monoclinic Ba₂BiSbO₆
functional: r2SCAN
volume: 15.7 Å^3/atom
measured: volume 15.54 Å³/atom (diffraction)

marcasite-type OsAs₂
functional: SevenNet-l3i5 (machine-learned potential)
volume: 17.5 Å^3/atom
measured: volume 16.66 Å³/atom (298 K, diffraction)

Sr₃SiO [Imma, orthorhombic]
functional: OFR2
volume: 25.2 Å^3/atom
measured: Sr3SiO (Pnma): volume 25.54 Å³/atom (diffraction)

HfTi₂Ru₃Al₆ [Imm2, orthorhombic]
functional: HSE06
volume: 14.6 Å^3/atom

Pb₂HgZnTe₄ [Pmm2, orthorhombic]
functional: LDA
remark: doubtful: it relaxed to a cell whose proportions differ from the given one's by over 8%
volume: 35.0 Å^3/atom

Mo₂RhPt [Pmmm, orthorhombic]
functional: PET-OMat-S (machine-learned potential)
volume: 15.1 Å^3/atom

AlBNP [Pmm2, orthorhombic]
functional: HSE06
volume: 11.0 Å^3/atom

MgBiO3 [R3]
functional: r2SCAN
volume: 12.6 Å^3/atom

LiAgPb₂I₆ [R3, rhombohedral], external pressure of 2 GPa
functional: HSE06
volume: 35.2 Å^3/atom

Ag2CdGeSe3Te [Cm], -0.8% biaxial strain in the (010) plane
functional: PET-OMat-S (machine-learned potential)
volume: 28.5 Å^3/atom

Ca2PbWO6 [C2/m]
functional: PBEsol
volume: 14.1 Å^3/atom

GaBr₂I [C2/m, monoclinic]
functional: rVV10
volume: 36.7 Å^3/atom

CsLaO₂ [R3̄m, rhombohedral]
functional: PBEsol
volume: 20.6 Å^3/atom

WC-type molybdenum monocarbide, +2% biaxial strain parallel to (0001)
functional: HSE06
volume: 10.5 Å^3/atom

SrMgAuAg [R3m]
functional: MACE-MPA-0 (machine-learned potential)
volume: 26.1 Å^3/atom

HfZrCTe [P6̄m2, hexagonal]
functional: MS-B86bl
volume: 17.7 Å^3/atom